Simulation summary

Bi1 La2 Sb1 Y2 (Imma, No. 74) | r²SCAN | volume: 32.1 Å³ per atom
Cr1 Pb2 (I4/mmm, No. 139) | LAK (remark: not the ground state) | volume: 30.0 Å³ per atom
TaRuAs (F-43m) | r²SCAN | volume: 17.5 Å³ per atom
Nb1 S1 (P$\bar{6}$m2, No. 187), -1% equibiaxial strain in (10$\bar{1}$0) | rev-vdW-DF2 | volume: 15.6 Å³ per atom; vs experiment: unstrained Nb1 S1 (P-6m2): volume = 15.55 Å³/atom (diffraction)
O2 Sn1 (P6$_{3}$22, No. 182) | MACE-MPA-0+D3(BJ) (machine-learned potential) | volume: 24.4 Å³ per atom; vs experiment: O2 Sn1 (P42/mnm): volume = 11.97 Å³/atom (diffraction)
ZrTi2Pt3Si3 (P3m1), -1% biaxial strain in the (0001) plane | SCAN+rVV10 | volume: 17.0 Å³ per atom
Nb2Ru3In (P4/mmm) | HISS+SOC | volume: 15.6 Å³ per atom
Si7 Sn1 (I$\bar{4}$2m, No. 121) | PBEsol | volume: 21.5 Å³ per atom
As2 Bi4 Se3 (P$\bar{3}$m1, No. 164) | HSE06+D3 | volume: 27.8 Å³ per atom
vacancy-ordered double perovskite Cs$_{2}$ZrBr$_{6}$ | rVV10 | volume: 34.9 Å³ per atom
Mo1 Ta1 Ti1 W1 (F$\bar{4}$3m, No. 216) | MS2 | volume: 16.0 Å³ per atom
Al4 Co1 Cu1 (R$\bar{3}$m, No. 166) | HSE06 | volume: 15.4 Å³ per atom
Heusler TiCo$_{2}$Ga, +3% equibiaxial strain in (001) | PBEsol | volume: 12.2 Å³ per atom; vs experiment: unstrained TiCo2Ga (Fm-3m): volume = 12.50 Å³/atom (diffraction)
Cd4 Mg2 S1 Se1 Te4 (Cm, No. 8) | HSE06 | volume: 31.7 Å³ per atom
In1 P1 S2 Se2 (P1, No. 1) | PET-MAD-S 1.6 (machine-learned potential) | volume: 27.0 Å³ per atom
Ge1 In1 Sb2 (R$\bar{3}$m, No. 166) | r²SCAN | volume: 26.1 Å³ per atom
TiTaNbRu3 (P3m1) | PET-MAD-S 1.6 (machine-learned potential) | volume: 15.5 Å³ per atom
TiTa2 (I4/mmm) | r²SCAN | volume: 17.7 Å³ per atom
Cd1 Hf1 Zn1 (I4mm, No. 107) | PET-OMat-S (machine-learned potential) | volume: 19.2 Å³ per atom
N6 V1 W1 Zr4 (C2/m, No. 12) | PBEsol (remark: not the ground state) | volume: 11.0 Å³ per atom
Be4 K1 Li2 Na1 P1 Sb3 (Cm, No. 8) | PET-OMAD-S (machine-learned potential) | volume: 19.1 Å³ per atom
Ag1 Au1 Mg1 Ti1 (F$\bar{4}$3m, No. 216) | TM | volume: 16.9 Å³ per atom
Al2 As4 B1 Ga1 (Pmm2, No. 25) | PET-OMAD-S (machine-learned potential) | volume: 20.3 Å³ per atom
In1 O2 Pd1 (P6$_{3}$/mmc, No. 194) | AM05 | volume: 13.9 Å³ per atom